{"compound": "Ge3Si3N8", "space_group": "P-6", "method": "DD-r2SCANH", "calculated max. energy gap near E_F [eV]": 5.593, "calculated occupied-unoccupied gap [eV]": 5.593}
{"compound": "kesterite Cu2ZnGeS4", "space_group": "I-4", "system": "Pd substituting for Cu (site 1 of 2), 1 in 8", "method": "r2SCAN", "remark": "doubtful", "calculated max. energy gap near E_F [eV]": 0.741, "lab value": "undoped Cu2ZnGeS4 (I-4): band gap = 2.25 eV (single crystal, spectroscopic ellipsometry at room temperature)"}
{"compound": "MgRbSb", "space_group": "P4/nmm", "system": "neutral Sb antisite on the Mg site, 48-atom cell", "method": "r2SCAN", "calculated max. energy gap near E_F [eV]": 1.038, "calculated occupied-unoccupied gap [eV]": 0.000}
{"compound": "La3NbO7", "space_group": "Pnma", "system": "Y substituting for La (6-fold site), 1 in 12", "method": "PBEsol", "calculated max. energy gap near E_F [eV]": 2.952, "calculated occupied-unoccupied gap [eV]": 2.952, "lab value": "undoped La3NbO7 (phase not stated): band gap = 3.9 eV (powder)"}
{"compound": "Zn4Cd3O7", "space_group": "Cm", "method": "HSE06", "calculated max. energy gap near E_F [eV]": 1.609, "calculated occupied-unoccupied gap [eV]": 1.609}
{"compound": "ZnHgCd2Te4", "space_group": "Pmm2", "system": "neutral Cd antisite on the Zn site, 32-atom cell", "method": "HSE06", "calculated max. energy gap near E_F [eV]": 1.226, "calculated occupied-unoccupied gap [eV]": 1.226}
{"compound": "GaIn6P6Sb", "space_group": "Cm", "method": "SCAN0", "remark": "doubtful: the run may have ended in a false, metastable or unconverged electronic or spin state", "calculated max. energy gap near E_F [eV]": 0.946, "calculated occupied-unoccupied gap [eV]": 0.946}
{"compound": "Ga2Zn3Ge3N8", "space_group": "P-4", "system": "As replacing N (next to 1 Ga, 2 Ge and 1 Zn), 1 in 16", "method": "DSH", "calculated max. energy gap near E_F [eV]": 2.049, "calculated occupied-unoccupied gap [eV]": 2.049}